| Crystal | Space group | System | Theory | Result | experimental value |
|---|---|---|---|---|---|
| monoclinic AgCu2Sn | No. 6 | - | revPBE+D3(BJ) | DOS within ~0.2 eV of E_F 0.251 states/eV per atom | - |
| tetragonal PbSe | No. 139 | - | DFT (LDA) | relative energy (rocksalt phase = 0) 1.35 meV atom⁻¹ | - |
| WC-type MoC | - | - | DFT-PBE | unit-cell parameter a 2.912 Å; length of lattice vector c 2.824 Å; calculated density 8.642 g cm⁻³; average nearest-neighbor distance ⟨d_NN⟩ 2.196 Å | a = 2.898, c = 2.809 Å (γ, x-ray diffraction), density 8.65 g/cm³ (γ, hexagonal) |
| SnSe | - | two-dimensional crystal | DFT-PBE | EA 3.31 eV | - |
| trigonal ordered ZrS1.25Se0.75 | No. 156 | - | DFT-HSE06 | calculated E_g (direct) 1.426 eV | - |
| tetragonal Zr3GeO8 | No. 121 | - | PW91 | calculated E_g (direct) 4.164 eV | - |
| trigonal LaYS3 | No. 156 | - | PET-OMat-S (machine-learned potential) | ΔH_f -2.07 eV/atom | - |
| trigonal ordered GaTe0.25Se0.5S0.25 | No. 156 | P3m1 configuration, 12% heteroatomic pairs | MACE-MPA-0+D3(BJ) (machine-learned potential) | Hill-averaged shear modulus G_H 17.66 GPa; E_Hill 44.58 GPa; C11 73.07 GPa; C12 22.06 GPa; C13 14.22 GPa; C33 44.67 GPa | - |
| tetragonal Rb2PdAgF6 | No. 139 | -2% uniaxial strain parallel to [001] | DFT-PBEsol | unit-cell parameter a 6.138 Å; length of lattice vector c 8.498 Å; calculated density 5.179 g cm⁻³; average nearest-neighbor distance ⟨d_NN⟩ 2.266 Å; distance from silver to the closest atom in its first coordination shell 2.227 Å; longest Ag bond length in the first coordination shell 2.269 Å | - |
| monoclinic VTaO4 | No. 4 | - | DFT-PBE | effective mass of electrons 2.13 m_e | - |
| WP2 | C2/m | +0.5% biaxial strain in the (010) plane | SevenNet-0 (machine-learned potential) | elastic strain energy 0.544 meV atom⁻¹; ⟨σ_∥⟩ (tension positive) 1.096 GPa | - |
| orthorhombic MgSiAs2 | No. 33 | lattice fixed to that of MgSiP2 | HSE06@PBE | calculated E_g (direct) 2.132 eV | unstrained MgSiAs2 (I-42d): band gap 1.83 eV |